DFT results

Q: What does DFT-PBE give for In2GaAlO6 (P-6m2) (+1% biaxial strain in the (0001) plane)?
A: The lowest optical phonon at the zone centre (negative if imaginary) is 86.12 cm⁻¹.

Task: estimate the DFT (LDA) result for tetragonal Zr2SrBaO6 (P4/mmm).
Answer: mean electron effective mass 0.47 electron masses

Task: estimate the DFT-PBEsol result for a two-dimensional structure of MoSnSe4.
Answer: density of states within about 0.2 eV of the Fermi level 0.362 states/eV per atom

Task: estimate the PET-MAD-S 1.6 (machine-learned potential) result for orthorhombic MoW (Imma) (uniaxial [010] strain of +2.4%, laterally clamped).
Answer: energy relative to the unstrained cell 10.06 meV/atom and uniaxial stress, positive in tension 8.315 GPa

Q: What does DFT-PBEsol give for rhombohedral Zn17Y2 (R-3m) (+2.4% [0001] uniaxial strain)?
A: The volume is 15.4 Å³ per atom.
Measurements on unstrained Zn17Y2 (R-3m) find a volume of 16.07 Å³/atom (diffraction).

Task: estimate the rev-vdW-DF2 result for tetragonal SnCdO2 (P4mm) (under 1.5 GPa pressure).
Answer: mean electron effective mass 0.36 electron masses

Q: What does DFT-r2SCAN give for B2 MnPt (remark: not the ground state)?
A: The elastic constant C11 is 79.44 GPa, the elastic constant C12 is 229.2 GPa, the elastic constant C44 is 103.5 GPa and the largest spin moment on one atom is 4.109 μB.
Experimentally, MnPt (P4/mmm) has an ordered moment of 4.3 μB (powder, for Mn, 295 K, neutron diffraction).

Task: estimate the HSE06@PBE result for rhombohedral MgLi2Si2O6 (R-3).
Answer: computed smallest direct gap 5.580 eV

Q: What does DFT-r2SCAN give for orthorhombic Ti2ZrBa3O9 (Pmm2) (+2.4% (001) biaxial strain)?
A: The mean electron effective mass is 0.86 electron masses.

Q: What does DFT-PBEsol give for rhombohedral Ag2BrI (R3m)?
A: The lowest optical phonon at the zone centre (negative if imaginary) is 17.00 cm⁻¹.

Task: estimate the PBE+rVV10L result for SnGe (P3m1) (-3.6% uniaxial strain along [0001]).
Answer: density of states within about 0.2 eV of the Fermi level 0.116 states/eV per atom

Q: What does PET-OMAD-S (machine-learned potential) give for Cs3AuSe (P63/mmc)?
A: The lowest optical phonon at the zone centre (negative if imaginary) is -25.86 cm⁻¹.

Task: estimate the PBE+D3(BJ) result for 3R-MoSSe (R3m) (+2% biaxial (0001) strain at constant perpendicular cell length) (remark: doubtful).
Answer: mean electron effective mass 0.70 electron masses

Task: estimate the PET-OMat-S (machine-learned potential) result for monoclinic Pd4SiGe3 (Pm).
Answer: formation energy -0.46 eV per atom

Q: What does AM05 give for trigonal RhRu5 (P-3m1)?
A: The volume is 13.4 Å³ per atom.

Q: What does GLLB-SC give for tetragonal Si2CGe (I-42d) (+1% (001) biaxial strain)?
A: The mean electron effective mass is 0.26 electron masses.

Q: What does rev-vdW-DF2 give for Si6Ge5Sn (P3m1) (+1% uniaxial strain along [0001])?
A: The density of states within about 0.4 eV of the Fermi level is 0.075 states/eV per atom.

Q: What does GW (G0W0 from PBE) give for rock-salt NaF (Fm-3m) (-0.75% (111) biaxial strain)?
A: The computed smallest direct gap is 10.69 eV.
Measurements on unstrained NaF (Fm-3m) find a band gap of 11.5 eV.

Q: What does TPSS give for Co4NiAl5 (P4/m) (remark: doubtful: it includes the strain energy of another functional's geometry)?
A: The formation energy is -0.61 eV per atom.

Task: estimate the DFT (LDA) result for 1T-CrSe2.
Answer: net magnetic moment 0.72 μB per atom

Task: estimate the DFT-PBEsol result for WTiO4 (Cmmm).
Answer: lattice constant a 6.631 Å, lattice constant b 6.859 Å, lattice constant c 2.841 Å, density 7.601 g/cm³, mean distance to the nearest neighbour 1.971 Å and shortest distance from Ti to its first shell of neighbours 1.965 Å

Q: What does DFT-PBE give for phi-AgIn2 (I4/mcm) (+2.4% biaxial strain in the (100) plane)?
A: The density of states within about 0.2 eV of the Fermi level is 0.412 states/eV per atom and the mean in-plane stress, positive in tension is 1.475 GPa.

Q: What does SevenNet-0 (machine-learned potential) give for trigonal ZnSn5O6 (P-3m1) (remark: without LO-TO splitting)?
A: The highest zone-center phonon frequency is 390 cm⁻¹.

Q: What does PET-OMat-S (machine-learned potential) give for CdSe (F-43m) (on the lattice of CdS)?
A: The bulk modulus is 81 GPa.
In experiments on unstrained CdSe (P63mc), the bulk modulus is 55 GPa.